First-principles data

According to LDA, AgPdCuSn (I-4m2) has a mean atomic volume of 15.3 Å3/atom.

According to PET-OMAD-S (machine-learned potential), ordered Sn0.4375Si0.5625 (R3m) has a mean atomic volume of 25.8 Å3/atom.

According to r2SCAN, Ti3Sn (Pmmn) has a mean atomic volume of 17.8 Å3/atom.

According to LDA, Lu2H2ClI3 (P3m1) has a mean atomic volume of 22.0 Å3/atom.

According to r2SCAN+D4, Ba2Bi2O5 (P2_1/c) has a mean atomic volume of 18.6 Å3/atom.

According to PBEsol+U, CdHg2Zn3S6 (P3m1) has a mean atomic volume of 21.9 Å3/atom.

According to PET-OMat-S+D3(BJ) (machine-learned potential), Sr2Ca2Mg2As3P (Cm) has a mean atomic volume of 25.1 Å3/atom.

According to SevenNet-0 (machine-learned potential), LaAuSe2 (C2/m) (-3% (001) biaxial strain) has a mean atomic volume of 29.8 Å3/atom.

According to optB88-vdW, TiSn2Se6 (C2/m) (-2% (001) biaxial strain) has a mean atomic volume of 24.8 Å3/atom.

According to PET-OMat-S (machine-learned potential), CaMg2Cu3 (P4/mmm) has a mean atomic volume of 17.7 Å3/atom.

According to BEEF-vdW, ScRh2Ag (P4/mmm) has a mean atomic volume of 16.3 Å3/atom.

At the HSEsol level, Pt5GaP (P4/mmm) shows a mean atomic volume of 14.6 Å3/atom.

According to HISS, Co2NbSi2 (Fmmm) has a mean atomic volume of 12.2 Å3/atom.

At the r2SCAN+D3(BJ) level, ordered Na0.5Li1.5Se (P-4m2) shows a mean atomic volume of 19.6 Å3/atom.

According to HSE06, HfTi2 (P6/mmm) has a mean atomic volume of 18.9 Å3/atom.

According to r2SCAN, ZrAuZn2 (Fm-3m) has a mean atomic volume of 16.4 Å3/atom.

According to PBEsol, CsClF6 (R-3) (-1.6% (0001) biaxial strain) has a mean atomic volume of 17.2 Å3/atom.

According to HSE12s, potassium dioxodithiomolybdate (K2MoO2S2) (C2/c) has a mean atomic volume of 24.2 Å3/atom.

At the r2SCAN-L level, cubic perovskite BaNbO3 (Pm-3m) shows a mean atomic volume of 13.8 Å3/atom. In the lab, it shows a volume of 13.18 Å³/atom (diffraction).

At the HSE12s level, monoclinic barium bismuth oxide (C2/m) (-2% (001) biaxial strain) shows a mean atomic volume of 15.9 Å3/atom. As measured, unstrained BaBiO3 (C2/m) has a volume of 16.42 Å³/atom (diffraction).

According to r2SCAN, Al4CN2O (I-42m) has a mean atomic volume of 10.8 Å3/atom.

According to AM05, Ti2AlC (R-3m) has a mean atomic volume of 13.7 Å3/atom.

According to HSE03, NbZn2 (I4/mmm) has a mean atomic volume of 15.5 Å3/atom. Measurements on NbZn2 (P63/mmc) find a volume of 15.02 Å³/atom (diffraction).

According to HISS+SOC, Sn3HfO8 (Cmmm) has a mean atomic volume of 12.0 Å3/atom.

At the r2SCAN level, Nb2Ni3RhAl6 (I4mm) (at a pressure of 20 GPa) shows a mean atomic volume of 12.4 Å3/atom.

At the PBEsol level, ordered Mg0.25Cd0.75O (P-43m) shows a mean atomic volume of 15.1 Å3/atom.

According to HISS, Cu2HgSiS4 (Pmn2_1) has a mean atomic volume of 19.3 Å3/atom.

According to PET-MAD-S 1.6 (machine-learned potential), VCrB2 (Amm2) (at 5 GPa) has a mean atomic volume of 8.4 Å3/atom.

According to PET-MAD-S 1.6 (machine-learned potential), Mo2P3 (P-6m2) has a mean atomic volume of 15.4 Å3/atom.

According to mBEEF, WC-type hafnium monosulfide (-2.4% (11-20) biaxial strain) has a mean atomic volume of 16.3 Å3/atom.

At the r2SCAN level, gamma-GeSi2N4 shows a mean atomic volume of 8.8 Å3/atom.

At the HSE06 level, TaPd5 (Cmmm) shows a mean atomic volume of 15.1 Å3/atom.